β-gallium monosulfide (P6₃/mmc)
functional: r2SCAN meta-GGA
second-order elastic constant C33: 13.3 GPa
second-order elastic constant C44: 5.3 GPa
measured: C33 = 36 GPa (295 K, ultrasound), C44 = 9.96 GPa

NaFeO2 (Pna21)
functional: HSEsol
remark: in its own antiferromagnetic order
magnetic moment per atom: 0.0 μB/atom
measured: NaFeO2 (R-3m): saturation moment per atom = 1.25 μB (in a saturating field, pulsed-field magnetization to 25 T)

B2 ScCu (Pm-3m)
functional: MS2
lattice parameter along the a axis: 3.232 Å
measured: a = 3.256 Å (diffraction)

omeiite (OsAs2) (Pnnm), on the r2SCAN structure
functional: PBEsol with ACBN0's U's
computed band gap: 0.9 eV
measured: band gap = 0.9 eV (powder, 300 K, optical reflectance)

europium iron garnet (EuIG)
functional: PBE+D3
average volume per atom: 12 Å³ per atom
measured: volume = 12.20 Å³/atom (diffraction)

thallium lead telluride Tl₄PbTe₃ (I4/mcm)
functional: DFT-LDA
average volume per atom: 30 Å³ per atom
measured: volume = 31.96 Å³/atom (diffraction)

orthorhombic diarsenic pentoxide
functional: HSEsol
average volume per atom: 12 Å³ per atom
measured: volume = 12.07 Å³/atom (diffraction)

Sr2PbO4-type cadmium orthostannate
functional: r²SCAN+rVV10, corrected for spin-orbit coupling
computed band gap: 1.1 eV

GdAl2 (Fd-3m)
functional: DFT (PBE)
modulus of elasticity in shear (isotropic): 60.5 GPa
isotropic modulus of elasticity E: 143 GPa
orientation-averaged Poisson's ratio: 0.184
second-order elastic constant C11: 162 GPa
second-order elastic constant C12: 32.7 GPa
second-order elastic constant C13: 32.7 GPa
measured: C11 = 161 GPa, C12 = 34.92 GPa (4 K, measured elastic constants)

strontium manganese arsenide SrMn₂As₂ (P-3m1)
functional: revTPSS
average volume per atom: 22 Å³ per atom

Bi₃O₄Cl (C2/c), at the r²SCAN equilibrium geometry
functional: HISS
computed minimum direct energy gap: 4.15 eV

marcasite iron ditelluride (Pnnm)
functional: vdW-DF-cx
magnetic moment per atom: 0.0 μB/atom

1T-ferrous iodide
functional: revTPSS
computed minimum direct energy gap: 0.78 eV

D88 Zr₅Si₃
functional: r2SCAN meta-GGA
lattice parameter along the a axis: 7.997 Å
unit-cell parameter c: 5.573 Å
measured: a = 7.87, c = 5.547 Å (Mn5Si3 type)

bcc elemental iron (Im-3m)
functional: DFT-LDA
spin moment per Fe atom: 2.02 μB
measured: ordered moment = 2.18 μB (for Fe, spin moment, 3d plus 4s, neutron diffraction)

L12 AlZr₃
functional: SCAN
B0: 101 GPa

SrLiBO₃ (P2₁/c), at the r²SCAN equilibrium geometry
functional: evGW0
computed minimum direct energy gap: 8.14 eV

clathrate-I Au₃Ba₄Ge₂₀
functional: B3LYP
average volume per atom: 25 Å³ per atom
measured: volume = 23.32 Å³/atom (diffraction)

manganese vanadium oxide MnV₂O₄ (Fd-3m)
functional: B3LYP
magnetic moment per atom: 0.4 μB/atom
measured: saturation moment per atom = 0.3 μB (spinel, 4.2 K)

α-quartz-type gallium orthoarsenate
functional: revPBE
computed band gap: 3.2 eV

Ho-Au compound HoAu₃ (Pmmn)
functional: DFT (PBEsol)
average volume per atom: 19 Å³ per atom
measured: volume = 19.13 Å³/atom (diffraction)

CdCl2-type nickel diiodide
functional: r2SCAN meta-GGA
unit-cell parameter c: 20.621 Å
measured: a = 3.895, c = 19.63 Å (CdCl2 type, X-ray diffraction)

copper (Cu)
functional: BLYP
B0: 116 GPa
measured: bulk modulus = 140 GPa (cold-drawn)

Y-Ni-Al compound YNiAl₂ (Cmcm)
functional: MACE-MPA-0 (a learned potential that was trained on PBE), at its own relaxed structure and not DFT's
average volume per atom: 18 Å³ per atom